Si5C3 (space group I-42m) was studied in LDA, where its calculated largest gap near EF equals 0.285 eV and its calculated ε(lowest unoccupied) − ε(highest occupied) equals 0.285 eV.
Within HSE06, the S_O defect in Cu3CaO4 (space group Cmmm) (x_S = 25%) (remark: doubtful) is found to have a calculated largest gap near EF of 1.340 eV, a calculated ε(lowest unoccupied) − ε(highest occupied) of 1.340 eV, a net magnetic moment of the simulation cell (spin only) of 0.999 μ_B and a highest spin moment of any atom of 0.562 μ_B.
Within PBEsol, the Sb_Te defect in CdMgSTe (space group Pmm2) (1/8 substitution) is found to have a calculated largest gap near EF of 0.589 eV and a calculated ε(lowest unoccupied) − ε(highest occupied) of 0.000 eV.
Within HSE06, AlIn7P4As4 (space group Cm) is found to have a calculated largest gap near EF of 0.915 eV and a calculated ε(lowest unoccupied) − ε(highest occupied) of 0.915 eV.
Within PBEsol, a neutral I vacancy (site 2 of 2) in CuFeI4 (space group C2) (36-atom cell) is found to have a calculated largest gap near EF of 0.373 eV and a calculated ε(lowest unoccupied) − ε(highest occupied) of 0.000 eV.
Within HSE06, Se substituting for O (5-fold site) in Sr3SiO5 (space group P4/ncc) (1 in 20) is found to have a calculated largest gap near EF of 4.796 eV and a calculated ε(lowest unoccupied) − ε(highest occupied) of 4.796 eV.
The F_O defect in TiCdNa2O4 (space group I-4) (1/16 substitution) was studied in EV93, where its calculated largest gap near EF equals 3.009 eV and its calculated ε(lowest unoccupied) − ε(highest occupied) equals 0.000 eV.
Sb substituting for W in BaWO4 (space group C2/c) (1 in 4) was studied in HSE06, where its calculated largest gap near EF equals 4.558 eV, its calculated ε(lowest unoccupied) − ε(highest occupied) equals 0.366 eV, its net magnetic moment of the simulation cell (spin only) equals 1 μ_B and its highest spin moment of any atom equals 0.216 μ_B.
Within r2SCAN+rVV10, Zn substituting for B in h-BN (1 in 24) is found to have a calculated largest gap near EF of 3.514 eV and a calculated ε(lowest unoccupied) − ε(highest occupied) of 0.000 eV. In experiments on undoped BN (hexagonal, P63/mmc), the band gap is 6.0 eV.
Within HSE06, the Ti_i⁰ defect in Ti2ZrGeO8 (space group Cm) (cell size N_atoms = 36) is found to have a calculated largest gap near EF of 2.092 eV and a calculated ε(lowest unoccupied) − ε(highest occupied) of 1.030 eV.
The As_Sb defect (site 2 of 6) in Ga5In3Sb8 (space group Pmm2) (1/16 substitution) was studied in HSE06, where its calculated largest gap near EF equals 0.391 eV and its calculated ε(lowest unoccupied) − ε(highest occupied) equals 0.391 eV.
Within PBE0, Ga substituting for Bi (site 1 of 2) in BiTaO4 (space group P-1) (1 in 4) is found to have a calculated largest gap near EF of 5.054 eV and a calculated ε(lowest unoccupied) − ε(highest occupied) of 5.054 eV. When undoped BiTaO4 (P-1) is measured, the band gap is 3.06 eV (powder, UV-vis diffuse reflectance).